DFT results

At the DFT-PBEsol level, the yttrium tin telluride Y$_{5}$Sn$_{2}$Te$_{5}$ (space group I4/mmm, tetragonal) shows a bulk modulus K of 58 GPa.

According to DFT (r2SCAN), Sc2In2N (space group R-3m) has a bulk modulus K of 91 GPa.

At the DFT (r2SCAN) level, Ge$_{4}$Mo$_{3}$N$_{9}$ (space group P6$_{3}$/mmc, hexagonal) shows a bulk modulus K of 107 GPa.

According to DFT (r2SCAN), the niobium molybdenum boride Nb$_{3}$Mo$_{2}$B$_{12}$ (space group R-3m, rhombohedral) has a bulk modulus K of 283 GPa.

According to r2SCAN+rVV10, SnInSiAs (space group R3m, rhombohedral) has a bulk modulus K of 62 GPa.

According to DFT (r2SCAN), rock-salt ZnO (space group Fm-3m, cubic) has a bulk modulus K of 193 GPa. In experiments on it, the bulk modulus is 194 GPa (powder, 300 K, high-pressure X-ray diffraction).

At the DFT (r2SCAN) level, the palladium hafnium sulfide Pd$_{2}$HfS$_{4}$ (space group I4$_{1}$/a, tetragonal) shows a bulk modulus K of 121 GPa.

At the r2SCAN+rVV10 level, LaCuPO (space group P4/nmm) shows a bulk modulus K of 96 GPa.

According to DFT (r2SCAN), the thallium indium oxide TlInO$_{2}$ (space group Ima2, orthorhombic) has a bulk modulus K of 48 GPa.

According to DFT (r2SCAN), BaSr3Si2O8 (space group P-1) has a bulk modulus K of 87 GPa.

According to r2SCAN+rVV10, rutile MgF2 (space group P42/mnm) has a bulk modulus K of 108 GPa. Experiment gives it a bulk modulus of 101 GPa (TiO2 type).

According to DFT (r2SCAN), the lanthanum gallium chromium oxide La$_{3}$Ga$_{3}$Cr$_{2}$O$_{12}$ (space group Ia-3d, cubic) has a bulk modulus K of 162 GPa.

At the DFT-PBEsol level, the lanthanum nickel germanide LaNiGe$_{3}$ (space group I4mm, tetragonal) shows a bulk modulus K of 103 GPa.

At the DFT (r2SCAN) level, Ca3Al6N8 (space group Pbam) shows a bulk modulus K of 143 GPa.

According to r2SCAN+rVV10, RhPS (space group R3, rhombohedral) has a bulk modulus K of 178 GPa.

According to r2SCAN+rVV10, the lead lanthanum tin sulfide Pb$_{3}$La$_{2}$Sn$_{3}$S$_{12}$ (space group Pmc2$_{1}$, orthorhombic) has a bulk modulus K of 59 GPa.

At the DFT (r2SCAN) level, the copper beryllium aluminum oxide CuBe$_{3}$AlO$_{5}$ (space group P6$_{3}$mc, hexagonal) shows a bulk modulus K of 209 GPa.

At the DFT (r2SCAN) level, the barium tin oxide Ba$_{2}$Sn$_{3}$O$_{8}$ (space group C2/m, monoclinic) shows a bulk modulus K of 106 GPa.

At the DFT (r2SCAN) level, the chromium titanium molybdenum nitride Cr$_{4}$TiMoN$_{6}$ (space group Pmmn, orthorhombic) shows a bulk modulus K of 291 GPa.

At the DFT (r2SCAN) level, the beryllium zirconium chloride BeZr$_{6}$Cl$_{12}$ (space group R-3, rhombohedral) shows a bulk modulus K of 23 GPa.

According to r2SCAN+U, LiNiO2 (space group C2/m) has a bulk modulus K of 136 GPa.

According to DFT (r2SCAN), Sc2(CN2)3 (space group R-3c) has a bulk modulus K of 88 GPa.

At the DFT (r2SCAN) level, MnTiN2 (space group P2/c) shows a bulk modulus K of 194 GPa.

At the r2SCAN+U level, RhNiTeO$_{6}$ (space group P4$_{2}$nm, tetragonal) shows a bulk modulus K of 213 GPa.